Calculated properties

formula & space group & system & method & remark & result & experiment \\
\hline
ZrGaAl$_2$ & No. 139 & - & MACE-MPA-0 (machine-learned potential) & - & shear modulus (Hill average) 77.08 GPa; Young's modulus (Hill average) 182.6 GPa; elastic constant C11 197.9 GPa; elastic constant C12 103.6 GPa; elastic constant C13 29.12 GPa; elastic constant C33 168.3 GPa & - \\
orthorhombic perovskite YInO$_3$ & - & +1.5% biaxial strain in the (001) plane & CHGNet 0.3.0+D3(BJ) (machine-learned potential) & without LO-TO splitting & highest zone-center phonon 580 cm-1 & unstrained YInO3 (P63cm): highest zone-centre phonon = 611 cm⁻¹ (powder, 295 K, Raman) \\
Sc6Zn2Al3In & I4mm & - & LDA & doubtful: it includes the strain energy of another functional's geometry & formation energy -0.45 eV/atom & - \\
Sr$_2$HfPtO$_6$ & No. 12 & +3% biaxial strain in the (001) plane & SOGGA11-X & - & computed smallest direct gap 5.768 eV & - \\